{"compound": "F3KOV", "space_group": "Cm, monoclinic", "system": "element: V", "method": "PBEsol+U+V (U and V by linear response)", "maximum local magnetic moment (PBEsol+U+V) [μ_B]": 0.72}
{"compound": "Ca2IO3V", "space_group": "P2_1/m, monoclinic", "method": "r²SCAN", "net magnetization [μB per atom]": 0.00}
{"compound": "AgBiOS", "space_group": "P4/nmm, tetragonal", "method": "GGA-PBE", "theoretical density [g/cm³]": 8.29, "decomposition energy (negative if stable) [meV per atom]": 25, "E_coh [eV atom⁻¹]": 3.42}
{"compound": "EuSe2Sr", "space_group": "P-3m1, trigonal", "method": "r²SCAN", "formation enthalpy [eV atom⁻¹]": -2.25}
{"compound": "AsPd8Rh", "space_group": "Cmcm, orthorhombic", "method": "GGA-PBE", "theoretical density [g/cm³]": 10.92, "decomposition energy (negative if stable) [meV per atom]": 20, "E_coh [eV atom⁻¹]": 3.98, "density of states at the Fermi level [per eV per atom]": 1.52}
{"compound": "AgBr6Cs2Cu", "space_group": "I4/mmm, tetragonal", "method": "r²SCAN+rVV10", "formation enthalpy [eV atom⁻¹]": -1.11}
{"compound": "BCo3YZn", "space_group": "P6/mmm, hexagonal", "method": "r²SCAN", "mean atomic volume [Å3/atom]": 12.7}
{"compound": "AuTe2U", "space_group": "P3m1, trigonal", "method": "GGA-PBE", "formation enthalpy [eV atom⁻¹]": -0.35}
{"compound": "F12Li2Mn3", "space_group": "P312, trigonal", "method": "r²SCAN+U", "mean atomic volume [Å3/atom]": 10.7}
{"compound": "C2KN3", "space_group": "P-62m, hexagonal", "method": "HSE06", "theoretical smallest valence-to-conduction band separation at the same k-point [eV]": 4.28}
{"compound": "Cs2Hg3Te4", "space_group": "Pnma, orthorhombic", "method": "r²SCAN+rVV10", "theoretical density [g/cm³]": 6.33, "decomposition energy (negative if stable) [meV per atom]": 62, "E_coh [eV atom⁻¹]": 2.09}
{"compound": "LiMg4GaO6", "space_group": "C2/m", "method": "HSE06", "mean atomic volume [Å3/atom]": 9.1}
{"compound": "ferruccite (NaBF4)", "space_group": "Cmcm", "method": "r²SCAN0", "theoretical bandgap [eV]": 11.95}
{"compound": "Cd3C2O5(CO3)2", "space_group": "C2", "method": "r²SCAN", "mean atomic volume [Å3/atom]": 11.6}
{"compound": "InRbSe2", "space_group": "I-42d, tetragonal", "experiment": "InRbSe2 (C2/c): volume 32.77 Å³/atom (diffraction)", "method": "r²SCANh", "mean atomic volume [Å3/atom]": 34.1}
{"compound": "F6HfMg", "space_group": "P4/mmm, tetragonal", "method": "r²SCAN0", "net magnetization [μB per atom]": 0.00}